DFT results

Ti2O2N (C2/m) / DFT (PBEsol) / net moment: 0.00 μB/atom
LiBrO3 (No. 62) / r2SCAN meta-GGA / energy of formation: -0.63 eV/atom; vs experiment: LiBrO3 (phase not stated): formation enthalpy = -347 kJ/mol (298 K)
Li2PdPt (No. 187) / r2SCAN meta-GGA / net moment: 0.00 μB/atom
LiScAu (No. 63), (011) face / r2SCAN+rVV10 / surface energy: 1.26 J/m2
PtSbAs (No. 198), temperature: 300 / r2SCAN meta-GGA / lattice thermal conductivity in its best direction at 300 K by the Boltzmann equation in r2SCAN: 18.06 W/(m K) / mean lattice thermal conductivity with one isotope of each element at 300 K by the Boltzmann equation in r2SCAN: 18.20 W/(m K) / share of the heat-carrying phonons' scattering that is by four-phonon collisions at 300 K by the Boltzmann equation in r2SCAN: 2.7 % / free path beyond which half of the heat is carried at 300 K by the Boltzmann equation in r2SCAN: 141.4 nm / lattice thermal conductivity along a at 300 K by the Boltzmann equation in r2SCAN: 18.06 W/(m K) / lattice thermal conductivity along b at 300 K by the Boltzmann equation in r2SCAN: 18.06 W/(m K)
C17H50Br (No. 1) / r2SCAN, for the best-conducting or the mean polarisation / photon energy at which transitions between bands give an ε2 of 1 for the best-conducting or the mean polarisation: 0.49 eV
Ta2GeSiAs2 (P-4m2) / r2SCAN meta-GGA / energy of formation: -0.46 eV/atom
TlCuO (P21/c), temperature: 300 / HSE06 hybrid DFT / lattice thermal conductivity in its best direction at 300 K by the Boltzmann equation in HSE06: 0.32 W/(m K) / mean lattice thermal conductivity with one isotope of each element at 300 K by the Boltzmann equation in HSE06: 0.29 W/(m K) / share of the heat-carrying phonons' scattering that is by four-phonon collisions at 300 K by the Boltzmann equation in HSE06: 28.9 % / free path beyond which half of the heat is carried at 300 K by the Boltzmann equation in HSE06: 3.0 nm / lattice thermal conductivity along a at 300 K by the Boltzmann equation in HSE06: 0.32 W/(m K) / lattice thermal conductivity along b at 300 K by the Boltzmann equation in HSE06: 0.28 W/(m K)
TlBaYSi3O9 (P-1) / HSE06 hybrid DFT / calculated least direct gap: 5.33 eV / calculated band gap with spin-orbit coupling: 5.08 eV
Fe2CoNi (No. 123), (110) face / r2SCAN meta-GGA / surface energy: 2.12 J/m2
NH4In8(PH4)I10 (No. 81) / r2SCAN+rVV10 / calculated band gap: 1.97 eV
Hf3CuBe2Ge3 (No. 189) / r2SCAN meta-GGA / volume: 15.2 Å³/atom
Cr3Tc2C4 (P63/mmc) / r2SCAN meta-GGA / resistivity at 300 K of a square wire 8 nm wide in r2SCAN, with any correction for spin-orbit coupling: 16.3 μΩ cm / Drude lifetime of the electrons at 300 K in r2SCAN, with any correction for spin-orbit coupling: 19.4 fs / phonon-limited resistivity at 77 K by Ziman's formula in r2SCAN, with any correction for spin-orbit coupling: 0.55 μΩ cm / plasma energy in r2SCAN, with any correction for spin-orbit coupling: 4.39 eV / rise of the phonon-limited resistivity with temperature at 300 K: 0.507 % per K / ratio of the highest to the lowest resistivity by direction in r2SCAN, with any correction for spin-orbit coupling: 1.14
BaSrMgP2 (No. 36), (011) face / r2SCAN+rVV10 / surface energy: 0.79 J/m2
HfZr2Se6 (No. 162) / HSE06 hybrid DFT / calculated least direct gap: 1.87 eV
La2CdPdO6 (No. 14) / HSE06 hybrid DFT / net moment: 0.00 μB/atom
V2O5 (P42/mbc) / r2SCAN+U / density: 2.94 g/cm³ / energy above competing phases: 22 meV/atom; vs experiment: V2O5 (Pmmn): density = 3.357 g/cm³
HgMoAsPSe2 (No. 156) / r2SCAN+rVV10 (remark: with spin-orbit coupling) / energy above competing phases: 88 meV/atom
SrLaC4 (I41/amd) / r2SCAN, for the best-conducting or the mean polarisation / photon energy at which transitions between bands give an ε2 of 1 for the best-conducting or the mean polarisation: 0.49 eV / energy of the lowest plasmon for the best-conducting or the mean polarisation: 1.91 eV
beta-MnO2 / r2SCAN+U / largest atomic moment: 2.52 μB / magnetisation: 0.00 T / lead of parallel spins over the best other order: -31 meV per magnetic atom; vs experiment: ordered moment = 2.34 μB (rutile, for Mn, neutron scattering)
Mg3Ti4N7 (No. 12) / DFT (PBEsol) / phonon-limited resistivity at 300 K along the best direction: 33.74 μΩ cm / ratio of the highest to the lowest resistivity by direction: 1.84 / phonon-limited resistivity at 77 K by Ziman's formula: 2.91 μΩ cm / rise of the phonon-limited resistivity with temperature at 300 K: 0.466 % per K / Drude lifetime of the electrons at 300 K: 11.3 fs / plasma energy in PBEsol: 3.16 eV
TiTaO4 (No. 109) / r2SCAN+U / free path beyond which half of the heat is carried at 300 K by the Boltzmann equation in r2SCAN+U: 52.4 nm / share of the heat-carrying phonons' scattering that is by four-phonon collisions at 300 K by the Boltzmann equation in r2SCAN+U: 8.0 % / ratio of the lattice thermal conductivity to the linear expansion at 300 K in r2SCAN+U: 2.95 MW/m
YWMoO6 (No. 149) / HSE06 hybrid DFT / calculated band gap: 1.85 eV
Mg3Sb2 (P-3m1) / AMSET without the carriers' screening of phonons (r2SCAN's bands fitted to HSE06's, with spin-orbit coupling) / mobility of electrons at 300 K by AMSET: 201 cm²/(V s) / peak power factor with electrons at 300 K by AMSET: 21.9 μW/(cm K²) / Seebeck coefficient with 10¹⁹ electrons per cm³ at 300 K by AMSET: -249 μV/K / peak figure of merit with electrons at 300 K for an assumed lattice: 0.44 / mobility of electrons at 300 K by AMSET along the second-best axis: 199 cm²/(V s) / rate at which polar phonons scatter electrons in the pure crystal at 300 K: 40.5 per ps; vs experiment: electron mobility = 20 cm²/(V s) (298 K)
KMgHF2 (No. 10) / HSE06 hybrid DFT / calculated band gap: 6.65 eV
YCuAsO (No. 129) / r2SCAN meta-GGA / density: 6.21 g/cm³ / energy above competing phases: 23 meV/atom / cohesive energy: 5.33 eV/atom / states at Fermi level: 0.45 per eV per atom
CaBeO2 (No. 122), (110) face / r2SCAN meta-GGA / surface energy: 0.64 J/m2
Sc6Sb2SeBr6 (No. 162) / r2SCAN meta-GGA / bulk modulus: 21 GPa
BiTa7O19 (No. 188) / HSE06, of the electrons alone, at long wavelengths / refractive index: 2.241 / birefringence: 0.050
FeZn3 (No. 221) / r2SCAN meta-GGA / shear modulus: 58 GPa / Young's modulus: 149 GPa
FeB2 (No. 191) / r2SCAN, Reuss's bound at 300 K / Reuss bulk modulus at 300 K by r2SCAN: 192.1 GPa
TlCuTiS3 (No. 63), (010) face / r2SCAN meta-GGA / ionization energy: 4.05 eV